crystal; symmetry; case; functional; remark; result; measured
PbSiCSn; Pmm2; -2% uniaxial deformation along [010]; r2SCAN+rVV10; -; "density of states within about 0.2 eV of the Fermi level 0.241 states/eV per atom; mean Fermi velocity 9.654 10⁵ m/s"; -
delta-molybdenum monocarbide; -; -; PW91; -; "density of states within about 0.2 eV of the Fermi level 0.654 states/eV per atom; mean Fermi velocity 5.666 10⁵ m/s"; -
NiZrSi2; Pmn2_1; -0.8% (001) biaxial strain; DFT-r2SCAN; -; density of states within about 0.2 eV of the Fermi level 0.272 states/eV per atom; -
CoSi; P63/mmc; started as NiAs type; DFT-PBE; -; "density of states within about 0.2 eV of the Fermi level 0.493 states/eV per atom; mean Fermi velocity 5.318 10⁵ m/s"; -
PdTiSi2; Pmn2_1; -3% (001) biaxial strain; DFT-PBE; -; "density of states within about 0.2 eV of the Fermi level 0.424 states/eV per atom; energy relative to the unstrained cell 21.83 meV/atom; mean in-plane stress, positive in tension -8.190 GPa"; -
Li5Sb; R32; -; LAK; -; density of states within about 0.2 eV of the Fermi level 0.350 states/eV per atom; -
Al3Co3TaTi; Pmm2; at a pressure of 6 GPa; DFT (LDA); -; density of states within about 0.2 eV of the Fermi level 0.892 states/eV per atom; -
WZrS4; P-6m2; on the lattice of WMoS4; optB86b-vdW; doubtful; density of states within about 0.2 eV of the Fermi level 0.191 states/eV per atom; -
GaRhTi2; Pmmm; -; DFT-PBEsol; -; "density of states within about 0.2 eV of the Fermi level 1.008 states/eV per atom; mean Fermi velocity 2.871 10⁵ m/s"; -
TaHfC2; P4/mmm; -; optB88-vdW; -; "density of states within about 0.2 eV of the Fermi level 0.267 states/eV per atom; mean Fermi velocity 8.027 10⁵ m/s; shear modulus (Hill average) 214.5 GPa; Young's modulus (Hill average) 513.7 GPa; elastic constant C11 553.2 GPa; elastic constant C12 178.4 GPa"; TaHfC2 (alloy, Fm-3m): Young's modulus 523.8 GPa
MoW4Nb3; Cmm2; +1% (001) biaxial strain; vdW-DF; -; "density of states within about 0.2 eV of the Fermi level 0.653 states/eV per atom; energy relative to the unstrained cell 3.908 meV/atom; mean in-plane stress, positive in tension 3.519 GPa"; -
MoReS4; -; sheet; DFT-r2SCAN; -; density of states within about 0.2 eV of the Fermi level 0.457 states/eV per atom; -
Zr2Ni; I4/mcm; -; DFT-r2SCAN; -; density of states within about 0.2 eV of the Fermi level 0.911 states/eV per atom; -
Ge3C2; Imm2; -; r2SCAN+rVV10; -; density of states within about 0.2 eV of the Fermi level 0.139 states/eV per atom; -
Sn2GeC; P-4m2; -; DFT-PBEsol; doubtful; density of states within about 0.2 eV of the Fermi level 0.181 states/eV per atom; -
YTiO3; Pm-3m; on the lattice of YAlO3; DFT-r2SCAN; -; density of states within about 0.2 eV of the Fermi level 0.307 states/eV per atom; -
MoHf2N3; P-3m1; -; DFT-PBEsol; -; density of states within about 0.2 eV of the Fermi level 0.436 states/eV per atom; -
Pt2Rh; P-3m1; +0.75% (0001) biaxial strain; DFT-r2SCAN; -; "density of states within about 0.2 eV of the Fermi level 1.821 states/eV per atom; mean Fermi velocity 3.633 10⁵ m/s"; -
NbTiSi2; Immm; -; LAK; -; "density of states within about 0.2 eV of the Fermi level 0.414 states/eV per atom; mean Fermi velocity 6.025 10⁵ m/s"; -
CoSbO4; I-4m2; +1.6% (100) biaxial strain, out-of-plane dimension fixed; DFT (LDA); -; "density of states within about 0.2 eV of the Fermi level 0.437 states/eV per atom; spin polarisation near the Fermi level -57.39 %"; -
tin diselenide; P-3m1; at the lattice parameters of PtSe2; PBE+D3(BJ); -; "density of states within about 0.2 eV of the Fermi level 0.326 states/eV per atom; mean Fermi velocity 7.104 10⁵ m/s"; -
Ag2BaPAs; I4mm; at the lattice parameters of BaCu2PAs; DFT-PBEsol; -; density of states within about 0.2 eV of the Fermi level 0.453 states/eV per atom; -
GeSi3C3Sn; P3m1; +0.5% uniaxial deformation along [1-100]; GFN1-xTB (tight binding); -; "density of states within about 0.2 eV of the Fermi level 0.091 states/eV per atom; energy relative to the unstrained cell 0.114 meV/atom; uniaxial stress, positive in tension 0.947 GPa"; -
Mn2SSe; R-3m; -; DFT-PBEsol; not the ground state; "density of states within about 0.2 eV of the Fermi level 0.616 states/eV per atom; mean Fermi velocity 4.453 10⁵ m/s; spin polarisation near the Fermi level -20.16 %; largest spin moment on one atom 3.709 μB"; -